First-principles data

Sc3CuO (space group P4/mbm) by MACE-MPA-0 (machine-learned potential) → lowest Γ-point phonon frequency excluding acoustic modes (imaginary reported as negative) 102.7 cm⁻¹
Cd₆TiO₈ (cadmium titanium oxide) (space group No. 225), under an applied pressure of 4 GPa by DFT-r2SCAN → directional harmonic mean hole mass ⟨1/mh*⟩⁻¹ 0.857 m_0
Ru-Ni compound Ru₅Ni (space group No. 65) by DFT-PBEsol → bulk modulus K 320 GPa
Mn-Ni compound Mn₄Ni₅ (space group No. 87) by PBEsol+DMFT → largest long-lived d-shell local moment in the paramagnetic state 1.224 Bohr magnetons, highest instantaneous on-site magnetic moment of the d electrons 2.328 Bohr magnetons, quasiparticle mass enhancement 2.238
Gd-Co-Al compound GdCoAl₅ (space group No. 123) by DFT-HSE06 → N(E) within ~0.2 eV of EF 0.223 states/eV per atom, spin polarization ratio near the Fermi energy 0.98 %, maximum site-projected spin moment 7.118 Bohr magnetons
Co₃As (cobalt arsenide) (space group No. 223) by DFT-HSE06 → magnetic moment 1.47 μB per atom
U-Hg compound UHg₂ (space group No. 191), (0001) biaxial strain, ε = +3.6% by DFT-PBEsol (remark: without LO-TO splitting) → maximum zone-center phonon frequency (no LO-TO splitting) 98 cm⁻¹
Mn-Pd-Au compound MnPd₃Au₄ (space group No. 71) by DFT-r2SCAN → theoretical band gap 0.00 eV
thiourea (CH4N2S) (space group Pnma), at 8 GPa by DD-r2SCANH → theoretical direct gap Eg,dir 5.086 eV
Hf-Ta-Fe compound HfTa₂Fe₃ (space group No. 123) by DFT-r2SCAN → magnetic moment 0.35 μB per atom
IrO2 (space group Pa-3), -3% biaxial strain in the (001) plane by DFT-PBEsol → volume 9.4 A^3/atom; vs expt.: unstrained IrO2 (P42/mnm): volume = 10.68 Å³/atom (diffraction)
Cd₂Mg₂SSe₃ (space group No. 156) by DFT-HSE06 → theoretical direct gap Eg,dir 2.333 eV
CrCuAl (space group I4mm) by DFT-r2SCAN (remark: not the ground state; doubtful) → volume 12.3 A^3/atom
Au-Sn compound Au₆Sn₅ (space group No. 15), (001) biaxial strain, ε = +1.5% by DFT-r2SCAN → unit cell dimension a 12.33 Å, b-axis lattice constant 7.815 Å, c-axis lattice parameter 10.41 Å, ρ_calc 11.83 g/cm3, mean nearest-neighbour distance 2.802 Å, minimum first-shell coordination distance d_min of Sn 2.766 Å
BaCuPSe₄ (space group No. 82) by DFT-PBEsol → elastic stiffness coefficient c13 26.52 GPa, elastic stiffness coefficient c33 28.09 GPa, elastic stiffness coefficient c44 11.43 GPa, ν_VRH 0.343, longitudinal sound velocity vl (polycrystalline) 3.123 km/s, S-wave velocity of the polycrystalline material 1.527 km/s
WTaMoCo5 (space group Cm) by DFT (LDA) (remark: doubtful: it includes the strain energy of another functional's geometry) → E_f -0.11 eV per atom
Fe-Pt-Ni compound FePtNi₁₄ (space group No. 38), (100) biaxial strain, ε = -1.5% by MACE-MPA-0 (machine-learned potential) → volume 11.1 A^3/atom
HfTiSnS₆ (hafnium titanium tin sulfide) (space group No. 148), +0.75% strain applied along the [112̄0] axis by rev-vdW-DF2 → E_strained − E_unstrained 0.338 meV per atom, axial stress under uniaxial loading (tensile positive) 0.770 GPa
Ga₆PAs₅ (space group No. 5), ε = +3% along [100], all other strain components zero by DFT-r2SCAN → electron effective mass 0.05 m_0
Hg₂GeTe₄ (space group No. 82) by MACE-MPA-0 (machine-learned potential) (remark: without LO-TO splitting) → maximum zone-center phonon frequency (no LO-TO splitting) 182 cm⁻¹
KBa₂BiO₅ (potassium barium bismuth oxide) (space group No. 71) by DFT-HSE06 → theoretical band gap 3.08 eV
Cr8Co (space group I4/mmm), +1.2% uniaxial strain along [100] by DFT-PBEsol → N(E) within ~0.2 eV of EF 0.991 states/eV per atom, spin polarization ratio near the Fermi energy 14.06 %, maximum site-projected spin moment 1.313 Bohr magnetons, E_strained − E_unstrained 1.704 meV per atom, axial stress under uniaxial loading (tensile positive) 4.082 GPa
Ta-Ti-Ir compound TaTiIr₁₀ (space group No. 47), (001) biaxial strain, ε = +2% by DFT-PBEsol → theoretical band gap 0.00 eV
In₂Ga₃AlAs₆ (indium gallium aluminum arsenide) (space group No. 1) by DFT-PBEsol → E_f -0.28 eV per atom